Simulation summary

| Compound | Space group | Functional | Remark | Result | expt. |
|---|---|---|---|---|---|
| tetragonal EuVO4 | I41/amd | r2SCAN | - | dE_g/dP 15.7 meV/GPa; calculated band-gap deformation potential dE_g/d ln V -1.89 eV; calculated hydrostatic deformation potential of the lowest direct gap (dE/d ln V) -2.09 eV; volume dependence of the magnetic moment, ∂ln m/∂ln V 0.16; incompressibility K 121 GPa | bulk modulus 119 GPa (powder, high-pressure X-ray diffraction in methanol-ethanol-water) |
| Ba3AgZn2 | P4/mmm | r2SCAN | - | per-atom electron population of the occupied Ba(5p) states 6.0; occupied Ba 5p band centre relative to E_F -14.21 eV; per-atom electron population of the occupied Ag(4d) states 9.9; occupied Ag 4d band centre relative to E_F -4.84 eV; per-atom electron population of the occupied Zn(3d) states 10; occupied Zn 3d band centre relative to E_F -7.20 eV | - |
| MnZnAl2 | I-4m2 | r2SCAN | metallic, and in good metals electrons carry most of the heat | Pugh ratio (K/G) 1.28; v_l 6.21 km s⁻¹; speed of sound (transverse waves) 3.84 km s⁻¹; Debye-averaged speed of sound 4.24 km s⁻¹; Debye temperature (Θ_D) 523 K; amorphous limit of the lattice thermal conductivity 1.3 W m-1 K-1 | - |
| Cs2Au2Tl | C2/c | r2SCAN | - | interband ε_2 at 3 eV 4.3; interband ε_2 at 5 eV 4.0 | - |
| SrIrAuGa2 | P4/nmm | r2SCAN | - | Sr-4d N(E_F) per eV per Sr atom 0.38; Ir-5d N(E_F) per eV per Ir atom 0.53; Au-5d N(E_F) per eV per Au atom 0.11; Ga-4s N(E_F) per eV per Ga atom 0.084; Ga-4p N(E_F) per eV per Ga atom 0.47 | - |
| Rb2BaUTe4 | P2/m | r2SCAN+rVV10 | - | d_NN(U–Te) 3.04 Å; d_NN(Ba–Te) 3.43 Å; d_NN(Rb–Te) 3.55 Å | - |
| CuAuI2 | Pm | r2SCAN+rVV10 | - | formation energy from the elements -0.05 eV atom⁻¹ | - |
| SrNi10P6 | Pnma | r2SCAN | - | Sr-4d N(E_F) per eV per Sr atom 0.27; Ni-3d N(E_F) per eV per Ni atom 0.49; P-3p N(E_F) per eV per P atom 0.39 | - |